DFT results

[SevenNet-0 (machine-learned potential)] SrCaNb2O6 [P4/mmm]: bulk modulus B = 179 GPa
[GW (G0W0 from PBE)] Hf1 S1 Se1 [P2_1/m], uniaxially strained by +0.8% along [001]: theoretical smallest direct gap = 1.480 eV
[PBEsol] willemite-II Si3N4, +2% equibiaxial strain in (001): V/N = 10 Å³ per atom [lab value: unstrained Si3N4 (P63/m): volume = 10.39 Å³/atom (200 K, diffraction)]
[revPBE] Li1 Mg2 Pt1 [Fm-3m], +1% equibiaxial strain in (001): electronic density of states near the Fermi level (within about 0.2 eV) = 0.381 states/eV per atom, average Fermi velocity = 7.981 10⁵ m/s, total energy per atom referenced to zero strain = 0.541 meV atom⁻¹, mean in-plane stress σ_∥ (positive = tensile) = 0.708 GPa
[PBEsol] As1 Br1 Hg1 Pb1 [R3m]: E_f = -0.2 eV/atom
[PBEsol] LiNbO3-type ZnSnO3 [R3c], -2% uniaxial strain along [11-20]: V/N = 11 Å³ per atom
[PBEsol] Sb4Se2STe3 [Cm], +4.5% biaxial strain in the (010) plane: largest S–ligand distance in the first coordination shell = 2.567 Å, strain component in the direction normal to (010) = -1.828 %
[SevenNet-0 (machine-learned potential)] Sr2ScNbO6 [P4/mmm]: elastic modulus C44 = 58.18 GPa, polycrystalline Poisson's ratio ν (Hill average) = 0.274, isotropic aggregate V_P = 7.100 km/s, transverse sound velocity v_t of the polycrystalline aggregate = 3.959 km/s, Debye temperature from elastic wave velocities = 547.4 K